Relaxed structures from a DFT study of Rh on Ti's site in Pb2ZrTiO6 (R3m)

They can include metastable forms and reference structures, such as a clean host or a free molecule. Learned potentials proposed many of the starting structures, and made any amorphous part.

A periodic cell (O78Pb26RhTi12Zr13, charge -3), relaxed in r2SCAN:
130
Lattice="11.4679 -3.3105 4.7477 8.6009 1.6552 -9.4954 2.867 8.2762 9.4954" pbc="T T T"
Rh 8.152 0.949 -6.274
O 9.908 0.382 -5.304
O 15.804 0.844 -5.321
O 12.925 0.838 -5.229
O 8.941 3.567 -5.235
Pb 11.323 3.292 -4.816
O 7.15 1.444 -4.572
Zr 11.414 -0.043 -3.878
Zr 17.218 -0.083 -3.844
Zr 8.614 5.006 -3.849
O 15.561 -0.833 -2.935
O 11.305 1.776 -2.937
O 7.146 3.938 -2.896
O 12.833 4.087 -2.858
O 12.935 -0.819 -2.793
O 17.126 1.705 -2.812
O 10.162 4.228 -2.778
O 18.425 -1.131 -2.667
O 5.419 1.72 -2.68
Pb 8.527 1.7 -2.643
Pb 14.391 1.596 -2.474
Pb 11.532 6.549 -2.492
Ti 14.329 -1.656 -1.519
Ti 5.735 3.296 -1.509
Ti 11.472 3.272 -1.502
Ti 17.252 3.287 -1.499
O 12.924 7.419 -0.666
O 2.863 0.029 -0.577
O 14.381 0.01 -0.552
O 12.879 2.385 -0.637
O 7.167 2.476 -0.571
O 15.691 2.616 -0.571
O 17.215 5 -0.592
O 8.551 -0.05 -0.496
O 10.086 2.533 -0.474
O 11.6 4.939 -0.533
O 10.002 7.408 -0.533
O 18.55 2.498 -0.448
O 4.293 2.689 -0.437
Pb 5.891 -0.072 -0.07
Pb 17.334 -0.024 -0.139
Pb 8.51 4.889 -0.056
Pb 14.424 4.896 -0.093
Pb 11.546 0.011 -0.042
Zr 8.642 1.62 0.842
Zr 11.474 6.531 0.816
Zr 14.393 1.642 0.857
Zr 2.979 1.673 0.868
Zr 17.203 6.617 0.877
O 11.837 8.412 1.533
O 1.292 0.986 1.654
O 12.788 0.85 1.826
O 14.182 3.437 1.806
O 11.445 -1.53 1.891
O 7.069 0.837 1.861
O 10.11 0.817 1.947
O 8.524 3.414 1.861
O 19.946 3.467 1.943
O 15.74 5.649 1.869
O 7.265 5.766 1.872
O 9.984 5.768 1.928
O 18.77 5.862 1.872
O 4.386 0.793 1.963
O 15.887 0.942 1.972
O 2.7 3.41 1.977
O 13.046 5.912 1.968
Pb 8.626 8.15 2.224
Pb 8.519 -1.718 2.324
Pb 14.415 -1.742 2.274
Pb 11.537 3.144 2.295
Pb 5.876 3.226 2.285
Pb 17.222 3.303 2.309
Pb 14.114 8.197 2.257
Ti 14.325 4.939 3.25
Ti 5.692 -0.031 3.267
Ti 11.476 -0.046 3.274
Ti 8.625 4.933 3.255
Ti 20.08 4.947 3.262
O 12.969 -0.75 4.119
O 15.739 3.983 4.126
O 5.807 1.659 4.177
O 11.522 1.664 4.188
O 17.411 1.687 4.164
O 9.991 4.08 4.196
O 12.895 4.132 4.183
O 4.295 4.157 4.202
O 7.149 4.164 4.156
O 18.583 4.254 4.196
O 8.633 6.615 4.217
O 20.094 6.653 4.156
O 10.103 -0.826 4.313
O 14.519 6.503 4.272
Pb 11.384 6.624 4.581
Pb 8.589 1.555 4.735
Pb 14.306 1.637 4.713
Pb 5.723 6.566 4.699
Pb 17.137 6.615 4.693
Zr 5.732 3.268 5.604
Zr 11.461 3.284 5.648
Zr 17.19 3.295 5.62
Zr 8.603 8.312 5.601
O 7.264 2.445 6.597
O 9.932 2.406 6.641
O 15.715 2.354 6.59
O 5.742 5.075 6.582
O 17.044 5.07 6.623
O 4.405 7.434 6.611
O 7.063 7.439 6.622
O 10.13 7.452 6.616
O 13.041 2.56 6.655
O 11.342 5 6.716
O 12.834 7.313 6.704
Pb 11.665 -0.371 7.018
Pb 8.702 4.925 7.04
Pb 14.325 4.945 7.042
Ti 14.345 1.672 8.021
Ti 5.775 6.59 7.966
Ti 11.496 6.617 7.973
O 14.495 3.397 8.891
O 7.155 5.802 8.946
O 18.698 5.811 8.851
O 9.96 5.867 8.922
O 12.864 5.733 8.954
O 15.779 5.897 8.989
O 12.932 1.117 9.107
Pb 3.058 8.278 9.36
Pb 11.519 3.299 9.455
Zr 14.343 4.98 10.378
O 12.863 4.026 11.36
O 8.673 6.737 11.384

A periodic cell (O36Pb12RhTi5Zr6, atomic moments summing to 0.9 μB), relaxed in r2SCAN with forces of up to 0.18 eV/Å left:
60
Lattice="5.7339 -6.621 -4.7477 -2.867 8.2762 -4.7477 5.7339 6.621 4.7477" pbc="T T T"
O 4.154 2.583 -7.588
Rh 2.879 1.638 -6.376
O 5.594 -1.676 -5.291
O 4.395 0.964 -5.301
O 2.737 3.343 -5.256
O 4.38 5.687 -5.302
O 1.483 5.916 -5.294
O 7.239 5.918 -5.308
Pb 0.075 3.288 -4.818
Pb 5.669 3.252 -4.825
Zr 5.733 -0.02 -3.871
Zr 2.873 4.942 -3.875
Zr 8.613 4.912 -3.893
O 7.163 -1 -2.855
O 4.122 -0.737 -2.865
O 0.165 1.737 -2.86
O 5.895 1.748 -2.863
O 3.04 6.716 -2.872
O 8.761 6.673 -2.891
O 1.419 8.9 -2.857
O 4.135 9.202 -2.87
O 4.317 3.961 -2.844
O 1.284 4.216 -2.836
O 7.018 4.222 -2.841
O 7.164 8.939 -2.806
Pb 8.621 1.624 -2.472
Pb 2.848 1.652 -2.5
Pb 5.777 6.542 -2.473
Pb 0.021 6.614 -2.458
Pb 5.78 -3.341 -2.435
Ti 2.884 -1.67 -1.514
Ti 8.628 -1.676 -1.503
Ti -0.002 3.3 -1.496
Ti 5.749 3.285 -1.51
Ti 2.882 8.26 -1.506
O 2.679 -0.011 -0.566
O 8.466 -0.01 -0.555
O 10.113 2.337 -0.554
O 1.489 2.585 -0.551
O 5.596 4.949 -0.562
O 1.52 7.31 -0.554
O 4.367 7.563 -0.559
O 2.728 9.912 -0.564
O 4.365 12.292 -0.572
O 4.378 2.352 -0.547
O 7.229 2.586 -0.541
O 7.263 7.296 -0.544
Pb 2.854 4.964 -0.058
Pb 8.587 4.988 -0.074
Pb 5.783 -0.026 -0.05
Zr 2.901 1.653 0.846
Zr 8.623 1.646 0.863
Zr 5.734 6.617 0.851
O 2.996 3.408 1.874
O 8.722 3.407 1.872
O 7.147 5.606 1.89
O 4.143 5.889 1.888
O 4.312 10.556 1.893
Pb 5.807 3.288 2.265
Pb 5.797 6.557 4.599

A periodic cell (O78Pb26RhTi12Zr13, atomic moments summing to 0.9 μB), relaxed in r2SCAN with forces of up to 0.10 eV/Å left:
130
Lattice="11.4679 -3.3105 4.7477 8.6009 1.6552 -9.4954 2.867 8.2762 9.4954" pbc="T T T"
O 9.88 2.554 -7.595
Rh 8.579 1.671 -6.376
O 7.178 0.788 -5.31
O 12.909 0.799 -5.315
O 10.068 0.943 -5.319
O 15.774 0.891 -5.319
O 8.495 3.377 -5.266
Pb 11.382 3.287 -4.787
Zr 11.447 0.02 -3.877
Zr 17.182 0.022 -3.882
Zr 8.583 4.971 -3.873
O 12.913 -0.92 -2.877
O 15.617 -0.788 -2.892
O 5.791 1.783 -2.869
O 11.508 1.775 -2.862
O 17.224 1.776 -2.871
O 10.079 4.073 -2.858
O 12.768 4.159 -2.853
O 18.653 -0.897 -2.833
O 7.02 4.195 -2.843
Pb 8.584 1.659 -2.464
Pb 14.33 1.673 -2.442
Pb 11.435 6.625 -2.448
Ti 14.32 -1.632 -1.502
Ti 5.713 3.332 -1.5
Ti 11.453 3.322 -1.496
Ti 17.18 3.336 -1.503
O 2.741 0.015 -0.558
O 8.519 0.024 -0.58
O 14.254 0.026 -0.584
O 4.296 2.437 -0.563
O 10.03 2.46 -0.575
O 12.9 2.545 -0.553
O 15.756 2.481 -0.574
O 7.168 2.553 -0.566
O 18.624 2.576 -0.551
O 11.387 4.992 -0.565
O 17.125 5 -0.578
O 12.885 7.442 -0.583
O 10.051 7.536 -0.576
Pb 5.725 0.017 -0.032
Pb 11.459 0.037 -0.035
Pb 17.272 -0.009 -0.048
Pb 8.566 4.964 -0.034
Pb 14.323 4.951 -0.036
Zr 2.856 1.686 0.863
Zr 8.58 1.675 0.87
Zr 14.337 1.656 0.879
Zr 11.449 6.616 0.864
Zr 17.177 6.64 0.878
O 11.489 -1.539 1.878
O 4.317 0.749 1.88
O 15.802 0.727 1.888
O 7.025 0.843 1.866
O 10.072 0.757 1.874
O 12.774 0.829 1.87
O 2.889 3.438 1.868
O 8.627 3.435 1.866
O 14.38 3.417 1.875
O 20.117 3.434 1.877
O 7.202 5.724 1.871
O 12.936 5.695 1.863
O 18.671 5.716 1.869
O 9.89 5.83 1.875
O 15.626 5.814 1.871
O 11.536 8.368 1.867
Pb 8.587 -1.638 2.305
Pb 14.309 -1.628 2.305
Pb 5.716 3.349 2.313
Pb 11.467 3.314 2.307
Pb 17.194 3.305 2.311
Pb 8.584 8.242 2.312
Pb 14.331 8.285 2.312
Ti 5.713 0.03 3.247
Ti 11.447 0.018 3.25
Ti 8.576 4.979 3.246
Ti 14.313 4.985 3.24
Ti 20.047 4.981 3.239
O 10.034 -0.852 4.179
O 12.898 -0.779 4.174
O 5.668 1.679 4.172
O 11.412 1.677 4.173
O 17.12 1.673 4.189
O 7.159 4.116 4.165
O 12.903 4.11 4.168
O 18.642 4.109 4.171
O 4.307 4.21 4.17
O 10.034 4.196 4.166
O 15.763 4.2 4.181
O 8.507 6.639 4.181
O 14.258 6.644 4.167
O 19.998 6.646 4.169
Pb 8.573 1.682 4.719
Pb 14.313 1.694 4.713
Pb 5.699 6.641 4.712
Pb 17.187 6.649 4.713
Pb 11.434 6.671 4.699
Zr 5.692 3.325 5.626
Zr 11.444 3.337 5.623
Zr 17.176 3.34 5.621
Zr 8.571 8.305 5.622
O 7.202 2.418 6.612
O 12.951 2.435 6.619
O 9.894 2.511 6.621
O 15.638 2.507 6.625
O 5.766 5.099 6.609
O 11.499 5.099 6.61
O 17.246 5.092 6.624
O 4.319 7.38 6.629
O 10.055 7.365 6.621
O 7.019 7.499 6.63
O 12.74 7.494 6.601
Pb 11.459 -0.002 7.087
Pb 8.583 4.986 7.053
Pb 14.307 4.987 7.054
Ti 14.315 1.68 7.991
Ti 5.712 6.639 7.99
Ti 11.437 6.643 7.986
O 12.896 0.831 8.922
O 14.277 3.338 8.921
O 10.031 5.777 8.922
O 15.782 5.774 8.927
O 7.17 5.87 8.919
O 12.909 5.862 8.901
O 18.653 5.875 8.917
Pb 11.439 3.312 9.462
Zr 14.307 4.991 10.357
O 12.764 4.171 11.37
O 8.63 6.739 11.372
Pb 14.351 4.918 14.116

A periodic cell (O36Pb12RhTi5Zr6, charge +2, atomic moments summing to 2.8 μB), relaxed in r2SCAN with forces of up to 0.40 eV/Å left:
60
Lattice="5.7339 -6.621 -4.7477 -2.867 8.2762 -4.7477 5.7339 6.621 4.7477" pbc="T T T"
O 4.193 2.436 -7.566
Rh 2.867 1.654 -6.345
O 5.72 -1.638 -5.312
O 4.244 0.848 -5.319
O 2.852 3.259 -5.317
O 1.436 5.783 -5.319
O 4.306 5.768 -5.299
O 7.177 5.814 -5.285
Pb 2.88 -1.644 -4.773
Pb 5.761 3.325 -4.774
Zr 5.78 -0.004 -3.856
Zr 2.872 4.977 -3.868
Zr 8.61 4.956 -3.875
O 4.222 -0.873 -2.871
O 5.699 1.765 -2.865
O 1.325 4.13 -2.863
O 4.388 4.118 -2.852
O 7.085 4.083 -2.863
O 2.85 6.708 -2.855
O 1.514 9.04 -2.861
O 4.212 9.052 -2.857
O 7.225 -0.908 -2.837
O 8.596 6.756 -2.844
O 7.265 9.045 -2.82
Pb 5.754 -3.186 -2.459
Pb 0.135 6.572 -2.455
Pb 5.639 6.561 -2.456
Pb 2.886 1.623 -2.441
Pb 8.644 1.696 -2.433
Ti 2.864 -1.662 -1.496
Ti 8.618 -1.662 -1.479
Ti 0.011 3.308 -1.492
Ti 5.742 3.301 -1.5
Ti 2.875 8.306 -1.492
O 2.843 0.008 -0.563
O 5.727 4.978 -0.568
O 1.422 7.462 -0.559
O 4.309 7.459 -0.566
O 7.214 7.459 -0.577
O 2.855 9.948 -0.55
O 8.624 -0.006 -0.543
O 1.426 2.476 -0.549
O 4.303 2.48 -0.538
O 7.163 2.474 -0.543
O 10.056 2.457 -0.546
O 4.299 12.432 -0.544
Pb 5.74 0.025 -0.05
Pb 2.886 4.94 -0.043
Pb 5.729 9.944 -0.024
Zr 2.889 1.662 0.871
Zr 8.585 1.661 0.867
Zr 5.709 6.605 0.882
O 2.879 3.411 1.885
O 8.587 3.418 1.871
O 4.22 5.756 1.907
O 7.247 5.754 1.885
O 5.75 8.37 1.884
O 4.365 10.677 1.884
Pb 5.745 3.329 2.3
Pb 5.729 6.632 4.574

A periodic cell (O78Pb26RhTi12Zr13, charge +2, atomic moments summing to 2.7 μB), relaxed in r2SCAN:
130
Lattice="11.4679 -3.3105 4.7477 8.6009 1.6552 -9.4954 2.867 8.2762 9.4954" pbc="T T T"
O 9.929 2.431 -7.586
Rh 8.599 1.655 -6.358
O 7.212 0.849 -5.341
O 12.88 0.831 -5.322
O 15.771 0.818 -5.301
O 9.978 0.855 -5.337
O 8.595 3.251 -5.331
Pb 11.492 3.321 -4.765
Zr 11.503 -0.015 -3.855
Zr 17.19 0.009 -3.868
Zr 8.603 4.994 -3.85
O 12.981 -0.892 -2.86
O 15.681 -0.874 -2.872
O 5.74 1.755 -2.878
O 11.457 1.75 -2.873
O 17.198 1.752 -2.867
O 7.076 4.1 -2.871
O 10.119 4.091 -2.871
O 12.811 4.083 -2.876
O 18.735 -0.884 -2.838
Pb 8.61 1.64 -2.445
Pb 14.351 1.667 -2.427
Pb 11.473 6.625 -2.435
Ti 14.342 -1.65 -1.487
Ti 5.739 3.3 -1.5
Ti 11.462 3.305 -1.495
Ti 17.201 3.306 -1.489
O 2.825 0 -0.551
O 8.602 0.011 -0.578
O 14.343 -0.002 -0.56
O 4.286 2.473 -0.562
O 7.162 2.478 -0.567
O 10.028 2.486 -0.564
O 12.9 2.484 -0.565
O 15.773 2.473 -0.561
O 18.648 2.465 -0.574
O 11.466 4.974 -0.556
O 17.21 4.962 -0.559
O 10.052 7.475 -0.557
O 12.882 7.471 -0.552
Pb 5.739 -0.003 -0.031
Pb 11.463 0.008 -0.028
Pb 17.186 0.01 -0.02
Pb 8.594 4.956 -0.029
Pb 14.333 4.969 -0.027
Zr 2.882 1.658 0.876
Zr 8.597 1.654 0.883
Zr 14.328 1.659 0.888
Zr 11.463 6.605 0.877
Zr 17.217 6.613 0.878
O 11.466 -1.565 1.892
O 4.386 0.782 1.882
O 7.08 0.759 1.883
O 10.113 0.769 1.885
O 12.814 0.773 1.891
O 15.852 0.766 1.871
O 2.871 3.405 1.875
O 8.587 3.414 1.882
O 14.348 3.419 1.884
O 20.081 3.407 1.891
O 9.946 5.744 1.879
O 12.975 5.738 1.879
O 18.73 5.746 1.889
O 7.258 5.775 1.884
O 15.662 5.791 1.883
O 11.466 8.396 1.903
Pb 8.62 -1.65 2.314
Pb 14.318 -1.643 2.312
Pb 5.731 3.307 2.323
Pb 11.466 3.314 2.315
Pb 17.202 3.299 2.32
Pb 8.491 8.201 2.287
Pb 14.466 8.208 2.284
Ti 5.74 0.006 3.255
Ti 11.465 0.001 3.255
Ti 8.601 4.963 3.254
Ti 14.328 4.965 3.252
Ti 20.073 4.972 3.262
O 10.041 -0.855 4.19
O 12.885 -0.852 4.193
O 5.733 1.653 4.187
O 11.461 1.653 4.186
O 17.191 1.652 4.179
O 4.295 4.133 4.189
O 7.159 4.146 4.183
O 10.028 4.139 4.186
O 12.897 4.142 4.185
O 18.637 4.143 4.186
O 15.77 4.154 4.183
O 8.604 6.64 4.173
O 14.315 6.643 4.169
O 20.091 6.622 4.199
Pb 14.325 1.643 4.717
Pb 8.604 1.66 4.723
Pb 5.709 6.607 4.723
Pb 11.474 6.619 4.723
Pb 17.231 6.599 4.711
Zr 5.742 3.314 5.639
Zr 11.466 3.321 5.621
Zr 17.185 3.3 5.621
Zr 8.571 8.261 5.644
O 7.261 2.434 6.637
O 9.969 2.408 6.634
O 12.955 2.396 6.633
O 15.663 2.44 6.63
O 5.724 5.068 6.638
O 11.468 5.077 6.615
O 17.245 5.06 6.626
O 4.374 7.398 6.638
O 7.08 7.407 6.643
O 10.12 7.407 6.615
O 12.812 7.411 6.61
Pb 11.475 0.131 7.038
Pb 8.597 4.966 7.072
Pb 14.339 4.964 7.064
Ti 14.338 1.649 8.001
Ti 5.724 6.619 8.012
Ti 11.469 6.63 7.994
O 12.891 0.799 8.918
O 14.324 3.304 8.928
O 7.16 5.794 8.935
O 10.034 5.799 8.928
O 12.903 5.795 8.917
O 15.778 5.778 8.922
O 18.658 5.796 8.92
Pb 11.482 3.337 9.467
Zr 14.337 4.97 10.367
O 12.821 4.099 11.386
O 8.559 6.713 11.385
Pb 14.341 4.971 14.089

A periodic cell (O36Pb12RhTi5Zr6, charge +2, net moment 3 μB), relaxed in HSE06 with forces of up to 0.16 eV/Å left:
60
Lattice="5.7339 -6.621 -4.7477 -2.867 8.2762 -4.7477 5.7339 6.621 4.7477" pbc="T T T"
O 4.167 2.45 -7.615
Rh 2.858 1.649 -6.362
O 4.233 0.876 -5.376
O 2.835 3.221 -5.359
O 5.709 -1.653 -5.331
O 4.302 5.74 -5.323
O 1.425 5.8 -5.331
O 7.148 5.8 -5.295
Pb 5.758 3.33 -4.726
Zr 5.756 -0.01 -3.855
Zr 2.865 4.984 -3.876
Zr 8.596 4.968 -3.864
O 4.179 -0.861 -2.9
O 7.167 -0.941 -2.85
O 5.721 1.75 -2.876
O 1.31 4.145 -2.887
O 4.371 4.095 -2.876
O 7.074 4.082 -2.88
O 2.891 6.693 -2.864
O 8.633 6.74 -2.87
O 1.498 9.01 -2.871
O 4.189 9.08 -2.88
O 7.241 9.003 -2.844
Pb 5.823 -3.18 -2.461
Pb 2.834 1.607 -2.416
Pb 8.579 1.716 -2.407
Pb 0.124 6.544 -2.446
Pb 5.6 6.553 -2.438
Ti 2.876 -1.673 -1.485
Ti 8.627 -1.665 -1.46
Ti -0.01 3.302 -1.488
Ti 5.715 3.291 -1.488
Ti 2.855 8.297 -1.47
O 2.791 -0.004 -0.584
O 8.56 -0.021 -0.554
O 10.042 2.45 -0.576
O 1.414 2.491 -0.575
O 4.297 2.463 -0.555
O 7.143 2.476 -0.561
O 5.696 4.966 -0.584
O 1.426 7.439 -0.572
O 7.256 7.446 -0.62
O 4.315 7.472 -0.589
O 2.846 9.926 -0.561
O 4.298 12.408 -0.571
Pb 0.057 0.011 -0.11
Pb 5.765 0.053 -0.026
Pb 2.844 4.891 -0.02
Pb 8.57 4.951 0.027
Pb 5.706 9.926 0.013
Zr 2.887 1.64 0.886
Zr 8.614 1.636 0.883
Zr 5.656 6.583 0.898
O 8.565 3.411 1.848
O 2.832 3.4 1.859
O 7.205 5.729 1.857
O 4.172 5.758 1.901
O 5.779 8.362 1.855
O 4.36 10.66 1.852
Pb 5.826 3.289 2.317

A periodic cell (O36Pb12RhTi5Zr6, charge +1, net moment 2 μB), relaxed in HSE06 with forces of up to 0.11 eV/Å left:
60
Lattice="5.7339 -6.621 -4.7477 -2.867 8.2762 -4.7477 5.7339 6.621 4.7477" pbc="T T T"
O 4.169 2.49 -7.604
Rh 2.842 1.664 -6.374
O 5.702 -1.622 -5.319
O 4.096 0.934 -5.321
O 2.751 3.353 -5.32
O 1.414 5.841 -5.316
O 4.318 5.799 -5.302
O 7.169 5.804 -5.31
Pb 0.1 3.264 -4.78
Pb 2.901 -1.681 -4.731
Pb 5.815 3.311 -4.737
Pb 2.86 8.271 -4.748
Zr 2.917 4.931 -3.891
Zr 5.822 -0.04 -3.84
Zr 8.645 4.96 -3.848
O 4.199 -0.826 -2.899
O 5.693 1.747 -2.891
O 4.369 4.077 -2.85
O 7.078 4.084 -2.886
O 1.299 4.183 -2.874
O 2.751 6.695 -2.872
O 8.527 6.739 -2.868
O 4.218 9.023 -2.863
O 1.513 9.064 -2.883
O 7.258 -0.87 -2.834
O 7.243 9.06 -2.831
Pb 0.281 6.493 -2.507
Pb 5.772 -3.326 -2.415
Pb 2.952 1.607 -2.423
Pb 8.698 1.697 -2.427
Pb 5.761 6.6 -2.408
Ti 2.878 -1.658 -1.489
Ti 8.631 -1.648 -1.464
Ti 0.014 3.313 -1.474
Ti 5.747 3.291 -1.487
Ti 2.876 8.298 -1.468
O 2.824 0.012 -0.578
O 8.647 -0.004 -0.553
O 1.423 2.509 -0.568
O 4.308 2.473 -0.559
O 7.163 2.473 -0.557
O 5.706 4.941 -0.57
O 4.235 7.43 -0.557
O 1.378 7.485 -0.579
O 7.077 7.495 -0.588
O 2.833 9.935 -0.557
O 4.287 12.455 -0.561
O 10.05 2.486 -0.547
Pb 2.968 4.932 -0.009
Zr 8.586 1.646 0.873
Zr 2.87 1.654 0.887
Zr 5.757 6.63 0.873
O 2.878 3.413 1.871
O 8.599 3.409 1.864
O 4.241 5.745 1.887
O 7.236 5.739 1.872
O 5.727 8.381 1.888
O 4.342 10.679 1.911
Pb 5.739 3.339 2.33
Pb 5.793 6.593 4.627

A periodic cell (O36Pb12RhTi5Zr6, net moment 1 μB), relaxed in HSE06 with forces of up to 0.15 eV/Å left:
60
Lattice="5.7339 -6.621 -4.7477 -2.867 8.2762 -4.7477 5.7339 6.621 4.7477" pbc="T T T"
O 4.212 2.449 -7.599
Pb 2.893 4.952 -7.12
Rh 2.87 1.651 -6.379
O 5.73 -1.662 -5.318
O 4.292 0.839 -5.326
O 2.874 3.357 -5.283
O 1.415 5.813 -5.309
O 4.319 5.818 -5.308
O 7.173 5.816 -5.326
Pb 0.071 3.301 -4.75
Pb 5.667 3.283 -4.753
Pb 2.875 -1.593 -4.747
Pb 2.88 8.269 -4.735
Zr 5.741 0 -3.86
Zr 8.603 4.936 -3.871
Zr 2.871 4.953 -3.862
O 4.204 -0.859 -2.877
O 7.249 -0.862 -2.869
O 5.72 1.753 -2.873
O 1.348 4.089 -2.857
O 4.38 4.086 -2.852
O 7.078 4.079 -2.872
O 2.862 6.717 -2.876
O 8.593 6.691 -2.877
O 1.507 9.047 -2.881
O 4.223 9.054 -2.882
O 7.25 9.066 -2.84
Pb 2.89 1.679 -2.438
Pb 8.628 1.667 -2.412
Pb 0.015 6.608 -2.403
Pb 5.746 6.607 -2.413
Ti 2.87 -1.648 -1.483
Ti 8.615 -1.648 -1.481
Ti 0.004 3.31 -1.478
Ti 5.747 3.309 -1.486
Ti 2.868 8.279 -1.487
O 2.833 0.001 -0.576
O 8.632 0.002 -0.574
O 1.414 2.469 -0.567
O 4.303 2.477 -0.566
O 7.163 2.477 -0.564
O 10.05 2.467 -0.563
O 5.727 4.952 -0.576
O 4.285 7.448 -0.577
O 7.166 7.448 -0.576
O 1.436 7.452 -0.572
O 2.864 9.931 -0.584
O 4.296 12.43 -0.575
Pb 2.88 4.982 0.008
Zr 2.881 1.665 0.872
Zr 8.601 1.675 0.881
Zr 5.745 6.637 0.866
O 2.864 3.413 1.869
O 8.587 3.416 1.87
O 7.235 5.743 1.873
O 4.229 5.753 1.868
O 5.723 8.37 1.88
O 4.378 10.698 1.877
Pb 5.757 3.337 2.328
Pb 5.746 6.603 4.658

A periodic cell (O36Pb12RhTi5Zr6, charge -1), relaxed in HSE06:
60
Lattice="5.7339 -6.621 -4.7477 -2.867 8.2762 -4.7477 5.7339 6.621 4.7477" pbc="T T T"
O 4.251 2.449 -7.627
Pb 2.883 4.919 -7.113
Rh 2.868 1.656 -6.389
O 5.743 -1.675 -5.312
O 4.355 0.794 -5.274
O 2.871 3.378 -5.275
O 1.416 5.812 -5.303
O 4.315 5.822 -5.312
O 7.172 5.814 -5.332
Pb 2.876 -1.521 -4.758
Pb 5.632 3.248 -4.763
Pb 0.103 3.276 -4.753
Pb 2.882 8.264 -4.733
Zr 5.724 -0.003 -3.863
Zr 8.601 4.927 -3.88
Zr 2.872 4.96 -3.857
O 4.208 -0.87 -2.858
O 7.265 -0.864 -2.876
O 5.732 1.75 -2.873
O 1.356 4.075 -2.86
O 4.379 4.074 -2.862
O 7.082 4.073 -2.875
O 2.87 6.728 -2.88
O 8.595 6.675 -2.879
O 1.515 9.053 -2.888
O 4.22 9.061 -2.89
O 7.217 9.074 -2.875
Pb 2.883 1.677 -2.436
Pb 8.614 1.663 -2.417
Pb -0.048 6.658 -2.375
Pb 5.8 6.664 -2.388
Ti 2.87 -1.657 -1.483
Ti 8.609 -1.647 -1.486
Ti -0.001 3.314 -1.485
Ti 5.747 3.32 -1.494
Ti 2.87 8.271 -1.492
O 2.846 0.002 -0.585
O 8.618 0.006 -0.585
O 1.418 2.468 -0.581
O 4.307 2.477 -0.583
O 7.159 2.479 -0.579
O 10.046 2.471 -0.578
O 5.724 4.946 -0.571
O 1.458 7.447 -0.568
O 4.276 7.449 -0.571
O 2.865 9.931 -0.596
O 4.296 12.426 -0.574
O 7.121 7.417 -0.525
Pb 2.87 4.997 0.015
Zr 2.883 1.665 0.861
Zr 8.596 1.693 0.871
Zr 5.752 6.635 0.869
O 2.865 3.411 1.866
O 8.589 3.419 1.881
O 4.222 5.743 1.866
O 7.237 5.736 1.885
O 5.72 8.371 1.881
O 4.378 10.696 1.876
Pb 5.75 3.337 2.337
Pb 5.738 6.62 4.705

A periodic cell (O36Pb12RhTi5Zr6, charge -3), relaxed in HSE06 with forces of up to 0.17 eV/Å left:
60
Lattice="5.7339 -6.621 -4.7477 -2.867 8.2762 -4.7477 5.7339 6.621 4.7477" pbc="T T T"
O 4.201 2.531 -7.866
Rh 2.443 1.901 -5.605
O 3.379 3.684 -5.41
O 1.323 5.691 -5.26
O 7.053 5.745 -5.305
O 4.266 6.07 -5.274
O 5.764 -1.647 -5.229
O 4.232 0.942 -5.023
Pb 0.116 3.333 -4.813
Pb 5.663 3.256 -4.772
Zr 8.655 4.836 -3.937
Zr 2.889 5.047 -3.873
Zr 5.663 -0.015 -3.826
O 8.553 6.696 -3.163
O 7.312 -0.721 -2.859
O 5.926 1.77 -2.869
O 1.428 4.042 -2.899
O 4.373 4.062 -2.852
O 2.882 6.792 -2.886
O 4.095 9.215 -2.935
O 7.074 4.279 -2.764
O 1.391 9.033 -2.83
O 4.238 -0.896 -2.742
Pb 2.587 1.784 -2.696
Pb 6.117 6.576 -2.675
Pb 5.971 -3.528 -2.566
Pb 8.443 1.537 -2.411
Pb -0.548 7.05 -2.4
O 6.944 9.235 -2.38
Ti 2.935 -1.66 -1.498
Ti 8.629 -1.663 -1.478
Ti 5.71 3.326 -1.477
Ti 2.807 8.209 -1.493
Ti -0.038 3.384 -1.446
O 7.071 6.822 -0.716
O 4.398 2.349 -0.588
O 7.224 2.526 -0.584
O 1.465 2.583 -0.615
O 2.819 9.907 -0.59
O 4.216 12.409 -0.635
O 2.749 -0.11 -0.486
O 8.641 0.061 -0.507
O 1.426 7.449 -0.54
O 4.215 7.457 -0.527
O 10.151 2.486 -0.421
O 5.562 4.772 -0.385
Pb 0.21 -0.093 -0.177
Pb 8.478 4.991 -0.055
Pb 5.847 0.027 -0.017
Pb 2.787 5.069 -0.025
Zr 2.959 1.706 0.751
Zr 5.662 6.61 0.833
Zr 8.668 1.672 0.929
O 2.716 3.432 1.864
O 8.41 3.454 1.862
O 4.187 5.751 1.91
O 7.233 5.83 1.87
O 5.791 8.362 1.871
O 4.359 10.755 2.004
Pb 5.914 3.233 2.238
